Calculated properties

Crystal  Symmetry  System  Functional  Remark  Result  experiment
Sc3CuAu  P2/m, no. 10  -  WC  -  density of states within about 0.2 eV of the Fermi energy 1.066 states/eV per atom  -
lutetium dodecaboride  Fm-3m, no. 225  -  HISS  -  V/N 7.8 Å^3/atom  -
BaPbBr  R-3m, no. 166  -  r2SCAN+D3(BJ)  -  formation enthalpy -1.64 eV atom⁻¹  -
Mg5Ru4In  P4/mmm, no. 123  -  DFT (PBEsol)  -  density of states within about 0.2 eV of the Fermi energy 0.954 states/eV per atom; VRH shear modulus G 40.59 GPa; isotropic Young's modulus in the Voigt–Reuss–Hill (VRH) scheme 105.9 GPa; elastic stiffness coefficient c11 120.5 GPa; elastic stiffness coefficient c12 94.88 GPa; elastic stiffness coefficient c13 72.90 GPa  -
Pd7Cd  Fm-3m, no. 225  under biaxial strain of -1.2% in the (110) plane  DFT (r2SCAN)  -  density 11.71 g/cm^3; avg. NN distance rNN 2.756 Å; shortest bond length from Cd to its first coordination sphere 2.756 Å; first-shell Cd bond distance (max.) 2.829 Å; perpendicular strain ε⊥ along the (110) normal 1.411 %  -
potassium tantalate  Pm-3m, no. 221  [110]–[001] shear strain: +0.75%  hybrid DFT (HSE06)  -  avg. NN distance rNN 2.158 Å; shortest bond length from Ta to its first coordination sphere 1.994 Å; first-shell Ta bond distance (max.) 1.994 Å  -
WCu3  Fm-3m, no. 225  under biaxial strain of -2.4% in the (001) plane  DFT (PBEsol)  -  V/N 12.5 Å^3/atom  -
Ru3Si2B2  Cmmm, no. 65  -  TM  -  V/N 10.8 Å^3/atom  -
Hf3ScP2  P-4m2, no. 115  at the lattice parameters of Hf3ScAs2  hybrid DFT (HSE06)  -  calculated bandgap energy 0.00 eV  -
ordered In0.5Al0.5BSb2  I-42m, no. 121  -  DFT (r2SCAN)  -  density 5.454 g/cm^3; avg. NN distance rNN 2.459 Å; a-axis length 5.733 Å; lattice constant c 12.05 Å; average Sb-site bond length (2 nearest neighbors) 2.384 Å  -
ordered Ba0.25Sr0.5Ca0.25S  Cmmm, no. 65  under biaxial strain of -1% in the (001) plane  PET-OMat-S (machine-learned potential)  -  V/N 27.7 Å^3/atom  -
Ti3NbN  Pm-3m  -  PET-OMat-S (machine-learned potential)  -  VRH shear modulus G 66.69 GPa; isotropic Young's modulus in the Voigt–Reuss–Hill (VRH) scheme 176.5 GPa; elastic stiffness coefficient c11 240.5 GPa; elastic stiffness coefficient c12 129.1 GPa; elastic stiffness coefficient c44 75.23 GPa; polycrystalline Poisson's ratio ν (Hill average) 0.323  -
Ru2BiO6  P-31m, no. 162  under biaxial strain of +2% in the (0001) plane  DFT (r2SCAN)  doubtful: the average over energy may be far from the value at the Fermi level itself, and can even change the other way  density of states within about 0.2 eV of the Fermi energy 0.767 states/eV per atom  -
TiAu6Al6  Immm, no. 71  -  PET-OMat-S (machine-learned potential)  -  VRH shear modulus G 27.87 GPa; isotropic Young's modulus in the Voigt–Reuss–Hill (VRH) scheme 77.05 GPa; polycrystalline Poisson's ratio ν (Hill average) 0.382; polycrystalline longitudinal sound velocity 3.829 km/s; transverse sound velocity vt of the polycrystalline aggregate 1.671 km/s; Debye temperature from elastic constants 215.1 K  -
Cd2InSbO6  R3, no. 146  under uniaxial strain of +2.25% in the [0001] direction  hybrid DFT (HSE06)  -  calculated bandgap energy 2.30 eV  -
Sc6CrIr5  Immm, no. 71  pressurized to 1.5 GPa  DFT (r2SCAN)  -  total magnetic moment per atom 0.27 μB/atom  -
ScPtAuCu  Pmmm, no. 47  -  DFT (LDA)  -  density of states within about 0.2 eV of the Fermi energy 0.727 states/eV per atom; average band velocity magnitude at EF 3.599 10⁵ m/s  -
Cu3Ag3In2  R-3m, no. 166  under biaxial strain of -3% in the (10-10) plane  DFT (PBEsol)  doubtful: the k-mesh, or the interpolation on it, may be too coarse  density of states within about 0.2 eV of the Fermi energy 0.283 states/eV per atom  -
carbon disulfide  C2/c, no. 15  -  rVV10  -  VRH shear modulus G 3.83 GPa; isotropic Young's modulus in the Voigt–Reuss–Hill (VRH) scheme 9.96 GPa; polycrystalline Poisson's ratio ν (Hill average) 0.301  -
VMn2Ge  P4/mmm  -  SevenNet-0 (machine-learned potential)  doubtful: it relaxed to a cell whose proportions differ from the given one's by over 8%  V/N 12.4 Å^3/atom  -
PbGe3Te4  Pm, no. 6  -  SCAN0  doubtful: the cells may differ in a second way, such as a distortion that only some of them made, so their differences needn't come from the stated change  optical absorption threshold at 10 per micron 1.934 eV; 589 nm reflectivity 53.14 %; n at 589 nm 6.022; k (589 nm) 1.448; n at 193 nm 1.159; k (193 nm) 2.346  -
famatinite-type In0.75Ga0.25As  -  under uniaxial strain of -3% in the [001] direction  CAM-B3LYP  -  calculated min. direct gap 2.528 eV  unstrained In0.75Ga0.25As (alloy, F-43m): band gap = 0.57 eV (13 K, photoluminescence)
C18H10S4  P-1, no. 2  pressurized to 6 GPa  HSE06+D3  -  calculated min. direct gap 1.327 eV  -
MnAuNiAl  Pmmm, no. 47  -  PET-OMat-S (machine-learned potential)  not the ground state  formation enthalpy -0.28 eV atom⁻¹  -